LiBiTi2O6 (space group Pmm2) by vdW-DF => theoretical minimum direct band gap 3.286 eV
BaAlGaB$_2$O$_7$ (space group R3, rhombohedral) by DFT (r2SCAN) => average ε$_∞$ 2.479, direction-averaged n(0) 1.575, birefringence (n$_e$ − n$_o$) -0.065
GaAlO$_3$ (space group P2$_1$/m, monoclinic), on the lattice of ScAlO3 by HSE06+BSE => n(589 nm) with excitonic effects 1.929
AgSF$_6$ (space group Fm-3m, cubic) by DFT (PBEsol) (remark: without LO-TO splitting) => highest phonon wavenumber at q = 0 (without LO–TO splitting) 547 1/cm
SrInGe (space group C2/m) by optB86b-vdW => DOS within ~0.2 eV of E$_F$ 0.232 states/eV per atom
LaRhH$_6$ (space group R-3m, rhombohedral) by DFT (LDA) => single-crystal elastic constant C13 43.72 GPa, single-crystal elastic constant C33 114.1 GPa, single-crystal elastic constant C44 47.51 GPa, ν$_H$ 0.230, aggregate compressional wave velocity V$_P$ 4.908 km s⁻¹, polycrystalline transverse sound velocity 2.906 km s⁻¹
BaTaNbO6 (space group Cm) by DFT (r2SCAN) => theoretical minimum direct band gap 4.206 eV
BePb$_4$S$_5$ (space group Immm, orthorhombic) by PET-OMAD-S (machine-learned potential) => V/N 22.8 Å^3/atom
strontium zinc oxide (space group R-3m, rhombohedral), at 12 GPa by PET-OMAD-S (machine-learned potential) => V/N 15.8 Å^3/atom; vs expt.: SrZnO2 (Pnma) at ambient pressure: volume = 13.90 Å³/atom (diffraction)
KTlO2 (space group R-3m) by hybrid DFT (HSE06) => wavenumber of the lowest-lying optical phonon at the Brillouin zone centre (negative if imaginary) 101.7 1/cm
Cs$_4$KCuO$_2$S (space group P4/mmm, tetragonal) by hybrid DFT (HSE06) => theoretical minimum direct band gap 2.198 eV
LaTaSi$_3$ (space group P6$_3$/mmc, hexagonal) by PET-OMAD-S (machine-learned potential) => bulk modulus B$_0$ 124 GPa